Calculated properties

PET-OMat-S (machine-learned potential) predicts that L12 Cu3Au (Pm-3m) (+0.8% biaxial strain in the (001) plane) has an E_strain of 0.584 meV atom⁻¹ and an average in-plane normal stress (+ tensile, − compressive) of 0.860 GPa.
HSE06 hybrid DFT predicts that GaInPAs (P3m1) has a calculated Eg (direct) of 1.142 eV.
r2SCAN meta-GGA gives Ag2ZnSiSe4 (I-4) (remark: doubtful) a hole conductivity effective mass (directional harmonic mean) of 0.438 m0.
DFT (PBEsol) gives CsSbP2O8 (P-3) (+1.6% uniaxial strain along [0001], other dimensions held) an εs of 7.5.
PBE+D3(BJ) gives BC2P (P222_1) (-3.6% uniaxial strain along [100], other dimensions held) a calculated Eg (direct) of 0.853 eV.
WC gives Zr4C3N (R-3m) (-2.25% biaxial strain in the (0001) plane, other dimensions held) a calculated band gap of 0.00 eV.
r2SCAN meta-GGA predicts that a sheet of Al6Se5S has a mean nearest-neighbour distance of 2.416 Å, a geometric thickness (center to center of the outermost atoms) of 4.912 Å, an a of 3.728 Å, a length of lattice vector b of 19.35 Å and a ⟨d⟩ from the Al site to its 4 NNs of 2.466 Å.
DFT (PBEsol) predicts that RhGe (P63mc) (remark: doubtful: it includes the strain energy of another functional's geometry) has an enthalpy of formation of 0.10 eV/atom. Measurements on RhGe (Pnma) find a formation enthalpy of -113.8 kJ/mol (direct synthesis calorimetry).